{"compound": "tetragonal molybdenum monoboride", "system": "ε_[001] = -3%, uniaxial", "experiment": "unstrained MoB (I41/amd): volume 10.23 Å³/atom (diffraction)", "method": "MACE-MPA-0 (machine-learned potential)", "average volume per atom [Å^3/atom]": 10.3}
{"compound": "Nb₃In", "space_group": "Pm-3n", "system": "under biaxial strain of +1% in the (001) plane", "experiment": "unstrained Nb3In (Pm-3n): volume 18.64 Å³/atom (diffraction)", "method": "r2SCAN meta-GGA", "average volume per atom [Å^3/atom]": 18.9}
{"compound": "cubic LaCuO₃", "system": "at 16 GPa", "experiment": "LaCuO3 (P4/mmm) at ambient pressure: volume 11.59 Å³/atom (diffraction)", "method": "PET-OMat-S (machine-learned potential)", "average volume per atom [Å^3/atom]": 10.7}
{"compound": "Hg7S3Te4", "space_group": "R3m", "method": "SevenNet-0 (machine-learned potential)", "average volume per atom [Å^3/atom]": 32.6}
{"compound": "KGaBiH", "space_group": "P3m1", "method": "DFT (PBEsol)", "average volume per atom [Å^3/atom]": 25.4}
{"compound": "Fe5Al6", "space_group": "Immm", "system": "-1% biaxial strain in the (010) plane", "method": "PET-OMat-S (machine-learned potential)", "average volume per atom [Å^3/atom]": 12.8}
{"compound": "In₅GaAs₂Sb₄", "space_group": "Pm", "method": "PET-OMAD-S (machine-learned potential)", "average volume per atom [Å^3/atom]": 25.0}
{"compound": "ordered Sr₀.₅Ca₀.₅Y₂O₄", "space_group": "Amm2", "system": "under biaxial strain of -2.4% in the (001) plane", "method": "PET-OMAD-S (machine-learned potential)", "average volume per atom [Å^3/atom]": 13.7}
{"compound": "PdNiInSn", "space_group": "P4mm", "system": "ε_[001] = -3.6%, uniaxial", "method": "vdW-DF2", "average volume per atom [Å^3/atom]": 21.0}
{"compound": "Ti₂ZrSe₅Te", "space_group": "P3m1", "method": "r²SCAN+rVV10", "average volume per atom [Å^3/atom]": 24.2}
{"compound": "GeIBr₂", "space_group": "C2/m", "method": "r²SCAN+D3(BJ)", "average volume per atom [Å^3/atom]": 38.1}
{"compound": "Zr2WCo3AlGe2", "space_group": "Pm", "method": "PET-OMat-S (machine-learned potential)", "average volume per atom [Å^3/atom]": 14.9}
{"compound": "VPdGa", "space_group": "P6₃/mmc", "method": "DFT-LDA", "remark": "not the ground state; doubtful", "average volume per atom [Å^3/atom]": 13.6}
{"compound": "CrAu₆In", "space_group": "P4/mmm", "system": "opposite spins on successive (100) layers", "method": "DFT (PBEsol)", "average volume per atom [Å^3/atom]": 17.2}
{"compound": "SnZrO3", "space_group": "P4mm", "system": "+0.5% uniaxial strain along [110]", "method": "r2SCAN meta-GGA", "average volume per atom [Å^3/atom]": 14.5}
{"compound": "TiSe₂ (titanium diselenide)", "space_group": "P6₃mc", "system": "under biaxial strain of -0.8% in the (0001) plane", "experiment": "unstrained TiSe2 (P-3m1): volume 21.80 Å³/atom (diffraction)", "method": "r²SCAN+D3(BJ)", "average volume per atom [Å^3/atom]": 21.9}
{"compound": "Sr2MnO3", "space_group": "C2/c", "system": "+2% biaxial strain in the (001) plane", "method": "r2SCAN meta-GGA", "remark": "not the ground state", "average volume per atom [Å^3/atom]": 16.0}
{"compound": "Ag₂PuCl₆", "space_group": "C2/m", "method": "r2SCAN meta-GGA", "average volume per atom [Å^3/atom]": 26.7}
{"compound": "La₂Mg₅Si₃", "space_group": "P4mm", "method": "r²SCAN+D4", "average volume per atom [Å^3/atom]": 22.6}
{"compound": "Fe₃Pd₄", "space_group": "C2/m", "method": "DFT (PBEsol)", "average volume per atom [Å^3/atom]": 13.4}
{"compound": "Al5PAs3Sb", "space_group": "Imm2", "system": "Imm2 order with 40% unlike pairs", "method": "MACE-MPA-0 (machine-learned potential)", "average volume per atom [Å^3/atom]": 23.9}
{"compound": "C3S8", "space_group": "P-1", "system": "at 4.5 GPa", "experiment": "C3S8 (P-1) at ambient pressure: volume 20.98 Å³/atom (diffraction)", "method": "optPBE-vdW", "average volume per atom [Å^3/atom]": 17.7}
{"compound": "Cd5Cu", "space_group": "Pmmm", "method": "DFT (PBEsol)", "average volume per atom [Å^3/atom]": 19.2}
{"compound": "WN (tungsten mononitride)", "space_group": "I4₁md", "experiment": "WN (P-6m2): volume 10.23 Å³/atom (diffraction)", "method": "rMS-RPBEl", "average volume per atom [Å^3/atom]": 10.2}